Simulation summary

Formula	Space group	Case	Method	Remark	Calculated Eg (direct) [eV]	experiment
CdIn2S4	Fd-3m, No. 227	-	HSEsol	-	2.334	smallest direct gap 2.62 eV (300 K, absorption)
cubic BAs	-	-	GW (G₀W₀@PBE)	-	4.136	smallest direct gap 4.12 eV (zinc blende, 300 K, spectroscopic ellipsometry)
Na4SiGeO6	Cm, No. 8	-	PBEsol+D3(BJ)-ATM	-	3.773	-
wurtzite SiC	-	+3% biaxial strain in the (0001) plane, other dimensions held	PBE+D3(BJ)	-	3.584	unstrained SiC (3C, F-43m): smallest direct gap 5.8 eV (X5v-X1c critical point transition, assigned with band calculation, reflectivity)
chalcopyrite MgGeP2	-	on the lattice of MgSiP2	HSE06@PBE	-	1.850	unstrained MgGeP2 (sphalerite, F-43m): band gap 2.0 eV
anatase HfO2	I41/amd	-	revPBE	-	4.714	HfO2 (monoclinic, P21/c): smallest direct gap 5.61 eV (powder, 300 K, diffuse reflectance)
KLaHf2O6	Fm-3m	-	HSEsol	-	4.549	-
InGa5P3As3	P3m1, No. 156	-	HSE06@PBE	-	1.196	-
tetragonal ZrOS	P4/nmm	-1.5% biaxial strain in the (001) plane	DFT-PBEsol	-	0.577	-
SnSiO4	Cmmm, No. 65	+3% shear strain between [010] and [100]	PBE0@PBE	-	4.762	-
chalcopyrite AgAlSe2	-	-	DFT-HSE06	-	2.176	band gap 2.55 eV (chalcopyrite)
Ge2SnN4	Pm, No. 6	-	HSE06@PBE	-	2.378	-
Al3As2P	Cmc21, No. 36	-	PW91	-	2.001	-
NaKNb2O6	R3	-	DFT-PBE	-	2.252	-
Bi5SbTe6	P3m1, No. 156	-	HSE06@PBE	doubtful: the gap is so narrow that the bands may be crossed or inverted	0.119	-
ScGaAl2O6	R3	-	DFT-PBEsol	-	4.444	-
Li4Cd2PbGeS8	Pm, No. 6	at 0.5 GPa	DFT-HSE06	-	2.432	-
Y2O3	R-3c, No. 167	-	HSE06@PBE	-	6.202	Y2O3 (Ia-3): band gap 5.6 eV (approximate)
Y2Si2O5Se2	I4/mmm, No. 139	at 4 GPa	DFT (LDA)	-	0.558	-
SnS	-	two-dimensional structure, +3.2% uniaxial strain along a shortest lattice vector	DFT-PBEsol	doubtful: the k-points may have missed a band edge, or a crossing of bands	1.205	-
YSc2Al2N5	R3m, No. 160	-	DFT-PBE	-	1.108	-
MgZnSe2	P3m1	+0.8% biaxial strain in the (0001) plane	DFT-r2SCAN	-	2.236	-
Se	P3121	-1.5% biaxial strain in the (0001) plane	revPBE+D3(BJ)	doubtful: the gap is so narrow that the bands may be crossed or inverted	0.147	unstrained Se (P3221): smallest direct gap 1.95 eV (at an unstated temperature)
cubic CsPbBr3	-	-	GW (G₀W₀@PBE)	-	2.189	-